Computed values

Within GAM, ZnCdBe₂O₄ (P3m1, no. 156) is found to have a m_e* of 0.37 m0.
Within GGA-PBEsol, Rh₂RuCuZr₈ (I4/mmm, no. 139) is found to have a ΔH_f of -0.41 eV per atom.
Experimentally, unstrained V2O5 (Pmmn) has a smallest direct gap of 2.3 eV (powder, diffuse reflectance). Within PBE0, alpha-vanadium(V) oxide (+1% isotropic strain within the (001) plane) is found to have a calculated lowest direct bandgap of 4.422 eV.
Within LDA, InKP₂S₆ (Imm2, no. 44) is found to have a m_e* of 0.44 m0.
Within GGA-PBEsol, PbAuAs (R3m, no. 160) is found to have a C44 of 4.64 GPa and a Poisson's ratio (Hill) of 0.349.
Within GFN1-xTB (tight binding), GeSiC (Imm2) (-1.5% uniaxial strain along [100]) is found to have a volume of 15.3 Å^3/atom.
Cu₂PtMn (I4/mmm, no. 139) was studied in WC, where its magnetic moment equals 1.03 Bohr magnetons per atom.
Within HSE, Ni₂AgTa (I4/mmm, no. 139) is found to have a calculated electronic band gap of 0.00 eV.
Within LDA, Cd₃Pt₂ (P3̄m1, no. 164) is found to have a DOS within ~0.2 eV of E_F of 0.374 states/eV per atom.
Within r²SCAN, Ni₂Cu₂Ti (I4/mmm, no. 139) is found to have a lowest Γ-point phonon frequency excluding acoustic modes (imaginary reported as negative) of 139.5 cm^-1.
GaIn₃Ge₄O₁₄ (R3̄m, no. 166) was studied in GGA-PBEsol (remark: doubtful: the cell and its end members may not have kept one structure), where its excess enthalpy over a mechanical mixture of Fd3̄m In₂Ge₂O₇ and Fd3̄m Ga₂Ge₂O₇ equals -4.920 meV per atom.
AlSe (aluminum monoselenide) (P6₃/mmc, no. 194) was studied in r2SCAN+D3(BJ), where its crystallographic density D_x equals 3.746 g/cm³, its mean nearest-neighbor separation equals 2.605 Å, its lattice parameter a equals 4.513 Å, its lattice constant c equals 5.326 Å and its minimum Al–neighbor distance d_min equals 2.605 Å.